First-principles data

MoGeSi [Cmmm, no. 65] / GGA-PBE / atomic volume 14.5 A^3/atom
In₄Al₂PNSb₄ [P4̄m2, no. 115], periodic 2/2 multilayer / GGA-PBEsol / atomic volume 27.3 A^3/atom
WMoSe₄ [P6̄m2, no. 187] / rVV10 / atomic volume 21.4 A^3/atom
MgInNb6 [Pm-3], 1 + 1 superlattice / GGA-PBEsol / atomic volume 18.0 A^3/atom
PtAu [P4/mmm], 1 + 1 superlattice / MACE-MPA-0 (machine-learned potential) / atomic volume 16.7 A^3/atom
Ni2SnBi [P-3m1], 2 + 2 superlattice / MACE-MPA-0 (machine-learned potential) / atomic volume 18.7 A^3/atom
SiGe [I4̄m2, no. 119], periodic 3/3 multilayer / Tersoff (force field) / atomic volume 21.3 A^3/atom
CaBrCl [P21212], 2 + 2 superlattice / GGA-PBEsol / atomic volume 29.7 A^3/atom
rock salt LiCl [Fm3̄m, no. 225] / PET-MAD-S 1.6 (machine-learned potential) / atomic volume 16.8 A^3/atom; vs measured: volume 17.00 Å³/atom (diffraction)
InGa₂AlO₆ [R3, no. 146] / GGA-PBEsol / atomic volume 10.3 A^3/atom
FeW [Pm3̄m, no. 221], periodic 1/1 multilayer / GGA-PBEsol / atomic volume 13.2 A^3/atom
α-GeTe [R3m] / r²SCAN / atomic volume 27.7 A^3/atom; vs measured: GeTe (Fm-3m): volume 26.81 Å³/atom (diffraction)
cubic CsPbF₃ [Pm3̄m, no. 221] / PET-MAD-S 1.6 (machine-learned potential) / atomic volume 22.5 A^3/atom; vs measured: volume 21.77 Å³/atom (diffraction)
Pd [Fm3̄m, no. 225] / LDA / atomic volume 14.2 A^3/atom; vs measured: volume 14.71 Å³/atom (diffraction)
HCdOCl [P63mc] / SevenNet-0 (machine-learned potential) / atomic volume 16.2 A^3/atom; vs measured: volume 14.87 Å³/atom (diffraction)
In₂GaAlP₄ [Pmm2, no. 25] / GFN1-xTB (tight binding) / atomic volume 23.8 A^3/atom
CoNiSi₂Ge₂ [R3̄m, no. 166], periodic 2/2 multilayer / MACE-MPA-0 (machine-learned potential) / atomic volume 14.4 A^3/atom
SnSe₂ [I4̄2d, no. 122] / SevenNet-l3i5 (machine-learned potential) / atomic volume 34.3 A^3/atom; vs measured: SnSe2 (P-3m1): volume 25.64 Å³/atom (diffraction)
MoVTeSSe₂ [P3m1, no. 156], periodic 1/1 multilayer / rev-vdW-DF2 / atomic volume 20.7 A^3/atom
In₂BiSbSe₄ [C2/m, no. 12] / PET-OMat-S (machine-learned potential) / atomic volume 28.8 A^3/atom
InGa₃As₄ [Pmm2, no. 25] / GFN1-xTB (tight binding) / atomic volume 24.3 A^3/atom
PdCl2 [C2/c] / rev-vdW-DF2 / atomic volume 23.4 A^3/atom; vs measured: PdCl2 (Pnnm): volume 23.33 Å³/atom (diffraction)
LaYRh₂As₂ [Imm2, no. 44], periodic 1/1 multilayer / PET-OMat-S (machine-learned potential) / atomic volume 21.3 A^3/atom
HfWN2 [P-3m1] / GGA-PBE / atomic volume 11.0 A^3/atom